Computed values

Compound; Space group; Method; Result; experiment
orthorhombic CaCl2; Pnnm; HSEsol; average volume per atom 27.5 A^3/atom; volume = 28.09 Å³/atom (diffraction)
phosphoric acid (H3PO4); No. 14; DFT-PBE; "lattice parameter a 6.007 Å; b-axis length 4.836 Å; lattice constant c 12.752 Å; lattice parameter β 96.86 deg"; -